CsSnSbBr₆ (space group P312) by DFT-r2SCAN => V/N 43.7 Å³ per atom
BaBiSe₃ (space group C2/m) by DFT-HSE06 => V/N 35.1 Å³ per atom [experiment: BaBiSe3 (P212121): volume 30.14 Å³/atom (diffraction)]
wurtzite magnesium telluride by AM05 => V/N 33.8 Å³ per atom [experiment: volume 33.00 Å³/atom (diffraction)]
As₄Se₃Te₃ (space group Cm), -3% biaxial strain in the (100) plane by r2SCAN+D3(BJ) => V/N 24.9 Å³ per atom
zirconium diselenide (space group R3̄m), +0.75% biaxial strain in the (0001) plane by PET-OMat-S+D3(BJ) (machine-learned potential) => V/N 25.3 Å³ per atom
chalcopyrite copper indium telluride, -1% biaxial strain in the (110) plane by DFT-r2SCAN => V/N 29.9 Å³ per atom [experiment: unstrained CuInTe2 (I-42d): volume 29.33 Å³/atom (diffraction)]
SnGeBi₂S₅ (space group R3m) by vdW-DF3-opt1 => V/N 24.4 Å³ per atom
NiPdIn₄ (space group P4/mmm) by rMS-RPBEl => V/N 20.8 Å³ per atom
Mg₂ZnCu₂O₅ (space group Imm2) by DFT (LDA) => V/N 11.4 Å³ per atom
Mg₂La₃ScZr₂O₂ (space group Fmmm) by MACE-MPA-0 (machine-learned potential) => V/N 22.5 Å³ per atom
In₃AlP₂N₂ (space group Pmm2) by DFT-r2SCAN => V/N 18.7 Å³ per atom
Hg₃SSe₂ (space group Cc) by DFT-r2SCAN => V/N 28.3 Å³ per atom
Rb3TlCl4 (space group I4/mmm) by DFT-r2SCAN => V/N 35.3 Å³ per atom
Mn₂IrIn (space group F4̄3m) by PET-OMat-S (machine-learned potential) (remark: not the ground state) => V/N 15.6 Å³ per atom
Sc₂Ga (space group I4/mmm) by AM05 => V/N 20.2 Å³ per atom
MgZn₃Ge₄As₈ (space group P1) by PET-OMat-S (machine-learned potential) => V/N 24.1 Å³ per atom